Computed values

When Sn2GeSi5 (Cmm2) is calculated with PBE, the average volume per atom is 24.3 Å3/atom. We ran r2SCAN+rVV10 on Ge4SSeTe2 (No. 6) and found that its average volume per atom is 24.9 Å3/atom. When Zr2SSe2Te (No. 156) is calculated with rVV10, the average volume per atom is 26.7 Å3/atom. When ScGe2InTe5 (P3m1) (at 4 GPa) is calculated with optB88-vdW, the average volume per atom is 27.8 Å3/atom. When unstrained BN (P63/mmc) is measured, the volume is 9.04 Å³/atom (diffraction). When h-BN (P63/mmc) (-1% uniaxial strain along [11-20]) is calculated with LDA, the average volume per atom is 8.6 Å3/atom. When ZrSnO4 (No. 164) is calculated with PBE+D3(BJ), the average volume per atom is 13.9 Å3/atom. In experiments on Ni (Fm-3m), the volume is 10.94 Å³/atom (293 K, diffraction). We ran r2SCAN on Ni (Im-3m) and found that its average volume per atom is 10.6 Å3/atom. We ran LDA on Hf2TiC3 (No. 139) and found that its average volume per atom is 11.3 Å3/atom. We ran r2SCAN+D3(BJ)-ATM on Ta2Mo2O11 (No. 166) (at 4 GPa) and found that its average volume per atom is 14.0 Å3/atom. We ran PET-OMAD-S (machine-learned potential) on Cu2InGaTe4 (No. 82) and found that its average volume per atom is 28.3 Å3/atom. We ran PBEsol on RbScTiO4 (No. 107) and found that its average volume per atom is 14.9 Å3/atom. Experimentally, unstrained Cs2ZnBr4 (Pnma) has a volume of 38.24 Å³/atom (diffraction). When cesium tetrabromozincate (No. 62) (+1.5% uniaxial strain along [010]) is calculated with PBE, the average volume per atom is 41.5 Å3/atom. When LaMnCo (No. 74) (+1.5% biaxial strain in the (001) plane) is calculated with PBE, the average volume per atom is 17.6 Å3/atom. When CaSrTi2O6 (No. 225) is calculated with PBEsol, the average volume per atom is 11.6 Å3/atom. We ran PBEsol on Cs2AuSbCl6 (P4/mmm) (at 1 GPa) and found that its average volume per atom is 29.1 Å3/atom. We ran PBEsol on WRuO4 (No. 65) (+2% biaxial strain in the (010) plane) and found that its average volume per atom is 11.0 Å3/atom.